Calculated properties

Task: estimate the LDA result for Ti6InGa in P-6m2.
Answer: volume 16.1 Å³/atom

Task: estimate the MACE-MPA-0 (machine-learned potential) result for Mn2SiSe4 in Cmmm.
Answer: volume 21.5 Å³/atom

Task: estimate the HSE12s result for NiTeO in P4/nmm (remark: doubtful: it relaxed to a cell whose proportions differ from the given one's by over 8%).
Answer: volume 21.5 Å³/atom

Task: estimate the rigid-ion Morse (force field) result for ordered Mg0.25Zn0.75O in R-3m (at p = 4 GPa).
Answer: volume 9.0 Å³/atom

Q: What does mBEEF give for HfSn3Zr4N2 in Fmmm?
A: The volume is 19.1 Å³/atom.

Task: estimate the PET-OMAD-S (machine-learned potential) result for Y2LiSb4 in P-4m2.
Answer: volume 24.7 Å³/atom

Task: estimate the OFR2 result for Sc2SnSb in R-3m.
Answer: volume 24.8 Å³/atom

Task: estimate the PBEsol result for AgAl3 in Cmcm.
Answer: volume 16.3 Å³/atom

When unstrained Ni3Sn (P63/mmc) is measured, the volume is 12.89 Å³/atom (diffraction).
Task: estimate the LDA result for hexagonal Ni3Sn ((10-10) plane strained biaxially by +1.6%).
Answer: volume 12.3 Å³/atom

In experiments on unstrained ZnPbF6 (R-3), the volume is 13.86 Å³/atom (diffraction).
Task: estimate the HSE06 result for ZnPbF6 in R-3 (under uniaxial strain of +3% in the [1-100] direction).
Answer: volume 15.5 Å³/atom

Task: estimate the WC result for TiSi3C4 in P-4m2 (at 8 GPa).
Answer: volume 10.7 Å³/atom

Task: estimate the PET-OMat-S (machine-learned potential) result for ordered Rb0.5Na0.5ZnSb in P-3m1.
Answer: volume 30.7 Å³/atom

Task: estimate the PET-OMat-S (machine-learned potential) result for Cs2CdSnI6 in Fm-3m.
Answer: volume 46.8 Å³/atom

Q: What does mBEEF give for Ta2CSb in P63/mmc?
A: The volume is 15.3 Å³/atom.

Q: What does BLYP give for ordered Cd0.75Zn0.25S0.75Te0.25 in R3m?
A: The volume is 28.8 Å³/atom.

Q: What does r2SCAN+D3(BJ)-ATM give for LuTi2Ga4 in I4/mmm (+1.2% uniaxial strain along [001])?
A: The volume is 17.1 Å³/atom.